Simulation summary

When Ba2CaAu [P4/mmm] is calculated with PET-MAD-S 1.6 (machine-learned potential) (remark: without LO-TO splitting), the top zone-centre optical mode is 112 cm^-1.
When ZrNbAl₆ [No. 65] is calculated with LAK, the average DOS within approximately ±0.2 eV of the Fermi level is 0.245 states/eV per atom.
When IrPdO₄ [No. 65] is calculated with PBEsol+SOC, the net magnetic moment μ is 0.1 μ_B/atom.
We ran SevenNet-l3i5 (machine-learned potential) on Sr₂ZnTe₂F₂ [No. 115] and found that its ΔEf is -2.3 eV/atom.
We ran SevenNet-0 (machine-learned potential) on CsRbNaAlH₆ [No. 216] and found that its ΔEf is -0.3 eV/atom.
We ran r2SCAN on ZrNbCu₂Si₄ [No. 99] and found that its mean atomic volume is 15 Å3/atom.
When BaSr2Ga3Sn3H3 [R3] is calculated with HSE06, the computed energy band gap is 0.9 eV.
When HfNi₅ [No. 65] is calculated with HSE06 (remark: without LO-TO splitting), the top zone-centre optical mode is 259 cm^-1.
When In₃Al₂AsSb₄ [No. 160] is calculated with B1WC, the computed energy band gap is 0.3 eV.
We ran optB88-vdW on V₂Ir₃Si [No. 123] and found that its average DOS within approximately ±0.2 eV of the Fermi level is 0.678 states/eV per atom.
When α-Ti₃C₂Si is calculated with r2SCAN+SOC, the ΔEf is -1.0 eV/atom.
When CsMg₄PAs₂ [No. 123] is calculated with HISS, the computed smallest direct gap is 2.247 eV, the harmonic average of the effective mass of holes over crystal directions is 0.968 m_0, the GH is 20.44 GPa, the Hill Young's modulus EH is 50.11 GPa, the C11 is 88.85 GPa and the C12 is 14.42 GPa.
We ran HSE06 on Rb2TeO4 [I4/mmm] and found that its θD from the mean sound velocity is 344.8 K.
We ran r2SCAN on FeNi₄Ge₃ [No. 123] (remark: without LO-TO splitting) and found that its top zone-centre optical mode is 261 cm^-1.
When KHBr₂ [No. 15] is calculated with rMGGAC, the computed energy band gap is 5.9 eV.
We ran PBEsol on PdPtBr₆ [No. 148] (remark: doubtful: a missing or small moment may come from starting with too little spin, or none) and found that its average DOS within approximately ±0.2 eV of the Fermi level is 0.719 states/eV per atom.
We ran HSE06+D3(BJ) on Al₂S₂Te [No. 12] and found that its computed energy band gap is 0.9 eV.
We ran r2SCAN on NaSrSCl [R3m] and found that its conduction-band effective mass is 0.38 m_0.
We ran HSE06 on AgGaCl₃Br [No. 1] (+1% uniaxial strain along [100]) and found that its computed smallest direct gap is 4.744 eV.
We ran r2SCAN on Au₃In [No. 221] and found that its ρ is 15.93 g cm⁻³, its average nearest-neighbour interatomic distance is 2.963 Å, its unit-cell edge length a is 4.190 Å and its ⟨dNN⟩ (Au site, 12-fold coordination) is 2.963 Å.
We ran PBEsol on Cu₂SnS₃ [No. 36] and found that its K0 is 78 GPa.
When Sc₂S₃ [No. 167] (+1.6% biaxial strain in the (11-20) plane, other dimensions held) is calculated with r2SCAN+rVV10, the strain energy is 6.592 meV per atom and the mean biaxial stress (tension positive) is 3.044 GPa.
When LiMgBN₂ [No. 119] is calculated with HSE06, the computed energy band gap is 3.7 eV.
When Pb₂Hg₂SeTe₃ [No. 166] is calculated with r2SCAN+rVV10, the mean atomic volume is 29 Å3/atom.
When Cs2InGaH4 [Amm2] is calculated with PET-OMAD-S+D3(BJ) (machine-learned potential), the K0 is 18 GPa.
We ran DSH on InAlN2 [R-3m] (+1.6% biaxial strain in the (11-20) plane) and found that its computed smallest direct gap is 3.200 eV. Measurements on Al0.5In0.5N (alloy, wurtzite, P63mc) find an optical gap of 2.56 eV (film, sputtered on sapphire, degenerate n-type 10^20-10^21 cm-3, Burstein-Moss shifted).
We ran rVV10 on CdI2-type SiS₂ [No. 164] (-0.5% uniaxial strain along [11-20]) and found that its mean atomic volume is 19 Å3/atom. In the lab, unstrained SiS2 (I-42d) shows a volume of 21.34 Å³/atom (diffraction).
When Li₂BaCaAs₂ [No. 164] is calculated with AM05, the ΔEf is -1.0 eV/atom.
When Ca₂C₃ [No. 12] is calculated with AFQMC, the cohesive energy per atom is 5.429 eV/atom.
We ran PBEsol on MoWSi₂C₄ [No. 156] and found that its K0 is 236 GPa.
When In₃Ga₂P₂Sb₃ [No. 160] is calculated with PBEsol, the C44 is 21.54 GPa, the ν_VRH is 0.304, the Vickers hardness (empirical model) is 3.422 GPa, the isotropic aggregate VP is 3.899 km/s, the transverse sound velocity vt of the polycrystalline aggregate is 2.068 km/s and the θD from the mean sound velocity is 225.2 K.
We ran HSE06 on K₃Co₂BiO₆ [No. 12] (remark: not the ground state) and found that its mean atomic volume is 14 Å3/atom.